* LaScAl$_2$O$_6$ in R32, #155: optB88-vdW calculated energy band gap 3.69 eV
* AlB7N8 in Pmm2: GFN1-xTB (tight binding) (remark: doubtful: it relaxed to a cell whose proportions differ from the given one's by over 8%) calculated energy band gap 0.04 eV
* ScInN$_2$ in P4/mmm, #123, -0.75% uniaxial strain along [001]: GW (G₀W₀@LDA) calculated energy band gap 1.40 eV
* ScCu$_2$ in I4/mmm, #139, at 5 GPa: r²SCAN calculated energy band gap 0.00 eV
* Hf3SnO8 in Amm2, +3.6% biaxial strain in the (001) plane: HSE06@PBE calculated energy band gap 3.94 eV
* SnGe5S3Se3, sheet: HSEsol (remark: doubtful: the k-points may have missed a band edge, or a crossing of bands) calculated energy band gap 1.64 eV
* Ba$_2$NbZrO$_6$ in P4/mmm, #123, -3% biaxial strain in the (100) plane: PBEsol calculated energy band gap 0.00 eV
* Sr$_3$MgPtO$_6$ in R-3c, #167, -0.8% uniaxial strain along [1-100]: revPBE calculated energy band gap 2.86 eV
* KTaO3 in Pm-3m: HSE06@PBE calculated energy band gap 3.88 eV; vs measured: band gap = 3.55 eV (295 K, spectroscopic ellipsometry)
* baddeleyite-type titania in P2$_1$/c, #14, at 7.5 GPa: PW91 calculated energy band gap 2.21 eV; vs measured: TiO2 (phase not stated) at ambient pressure: band gap = 3.0 eV (bulk)
* MoSn$_4$S$_{10}$ in P-3m1, #164, at 6 GPa: vdW-DF-cx calculated energy band gap 0.00 eV
* BaSrMn$_2$O$_6$ in P4/mmm, #123: rSCAN (remark: not the ground state) calculated energy band gap 0.00 eV